{"compound": "HgSb₃", "space_group": "I4/mmm", "method": "vdW-DF-cx", "volume [Å³/atom]": 26.1}
{"compound": "ordered Hf₀.₅Zr₀.₅O₂", "space_group": "Pc", "method": "DFT-PBEsol", "volume [Å³/atom]": 11.1}
{"compound": "cubic GaN", "system": "+1.5% uniaxial strain along [111]", "method": "revPBE", "volume [Å³/atom]": 12.5, "observed": "unstrained GaN (P63mc): volume 11.52 Å³/atom (diffraction)"}
{"compound": "BaO₆SrTi₂", "space_group": "Pm", "system": "at 4 GPa", "method": "PBEsol+U", "remark": "doubtful", "volume [Å³/atom]": 12.1}
{"compound": "AlZr", "space_group": "P4/mmm", "system": "+0.8% uniaxial strain along [001]", "method": "DFT (r2SCAN)", "volume [Å³/atom]": 19.3}
{"compound": "fluorite-type PtAl2", "space_group": "Fm-3m", "method": "EAM (force field)", "volume [Å³/atom]": 16.9, "observed": "volume 17.20 Å³/atom (diffraction)"}
{"compound": "Al₂Ga₃InN₆", "space_group": "Cm", "method": "DFT-PBEsol", "volume [Å³/atom]": 11.7}
{"compound": "Al₃Mg", "space_group": "Cmmm", "system": "-3% biaxial strain in the (001) plane", "method": "MEAM (force field)", "volume [Å³/atom]": 17.7}
{"compound": "CrSi", "space_group": "P2₁3", "method": "MACE-MPA-0 (machine-learned potential)", "volume [Å³/atom]": 12.5, "observed": "volume 12.33 Å³/atom (diffraction)"}
{"compound": "AlBN₂", "space_group": "P6̄m2", "method": "DFT (LDA)", "volume [Å³/atom]": 11.8}
{"compound": "Cd₃HgS₂Se₂", "space_group": "Cm", "method": "PET-OMat-S (machine-learned potential)", "volume [Å³/atom]": 28.2}
{"compound": "AgKO₄Y₂", "space_group": "C2/m", "system": "-0.8% biaxial strain in the (010) plane", "method": "DFT-PBEsol", "volume [Å³/atom]": 14.7}
{"compound": "PbSSeSn", "space_group": "R3m", "method": "DFT-PBEsol", "volume [Å³/atom]": 26.0}
{"compound": "PbSi2CGe2", "space_group": "P3m1", "method": "DFT-PBEsol", "volume [Å³/atom]": 18.1}
{"compound": "Mn₂NiSe₄", "space_group": "Fd3̄m", "system": "-0.75% uniaxial strain along [001]", "method": "SevenNet-0 (machine-learned potential)", "volume [Å³/atom]": 18.0}
{"compound": "CGeSn₂", "space_group": "I2₁2₁2₁", "system": "+2.4% biaxial strain in the (001) plane", "method": "DFT-PBEsol", "volume [Å³/atom]": 21.3}
{"compound": "Ba₂Hf₄O₁₂PbSr", "space_group": "I4/mmm", "system": "-2.4% uniaxial strain along [100]", "method": "PET-OMat-S (machine-learned potential)", "volume [Å³/atom]": 14.4}
{"compound": "CrSe₄V", "space_group": "Imma", "method": "DFT-PBE", "volume [Å³/atom]": 21.0}
{"compound": "Pb₄S₅Sn", "space_group": "I4/mmm", "system": "at 8 GPa", "method": "SevenNet-0 (machine-learned potential)", "volume [Å³/atom]": 23.6}
{"compound": "InYTe3", "space_group": "Cc", "method": "DFT-PBE", "volume [Å³/atom]": 37.5}
{"compound": "Ti3Nb2N5", "space_group": "R-3m", "method": "DFT (r2SCAN)", "volume [Å³/atom]": 10.0}
{"compound": "HfLiZr₂", "space_group": "Pmm2", "system": "at 3 GPa", "method": "DFT-PBEsol", "volume [Å³/atom]": 20.1}
{"compound": "Ba₂N", "space_group": "R3̄m", "method": "DFT-PBE", "volume [Å³/atom]": 35.7, "observed": "volume 35.03 Å³/atom (293 K, diffraction)"}
{"compound": "ordered In₀.₅Ga₀.₅Se", "space_group": "P3̄m1", "method": "PBEsol+D3", "volume [Å³/atom]": 25.9}
{"compound": "NiO", "space_group": "F4̄3m", "method": "PET-OMat-S (machine-learned potential)", "volume [Å³/atom]": 12.2, "observed": "NiO (Fm-3m): volume 9.11 Å³/atom (diffraction)"}
{"compound": "AlBi₂FeO₆", "space_group": "R3", "system": "+2.25% uniaxial strain along [0001]", "method": "DFT-PBEsol", "remark": "not the ground state", "volume [Å³/atom]": 11.9}
{"compound": "GeHf3O8", "space_group": "C2", "method": "DFT-PBE", "volume [Å³/atom]": 28.1}
{"compound": "ordered AlP₀.₅As₀.₅", "space_group": "R3m", "method": "WC", "volume [Å³/atom]": 22.0}
{"compound": "Ba₂HfO₆Zr", "space_group": "P4/mmm", "system": "-0.5% uniaxial strain along [110]", "method": "SevenNet-0 (machine-learned potential)", "volume [Å³/atom]": 15.1}
{"compound": "AlAsGaP", "space_group": "P4̄m2", "method": "GFN1-xTB (tight binding)", "volume [Å³/atom]": 22.2}
{"compound": "B2 AlTi", "space_group": "Pm3̄m", "method": "DFT-PBEsol", "volume [Å³/atom]": 15.8}
{"compound": "MnSe", "space_group": "R3̄m", "system": "+1% biaxial strain in the (11-20) plane", "method": "DFT-PBEsol", "volume [Å³/atom]": 18.8, "observed": "unstrained MnSe (P63mc): volume 24.70 Å³/atom (diffraction)"}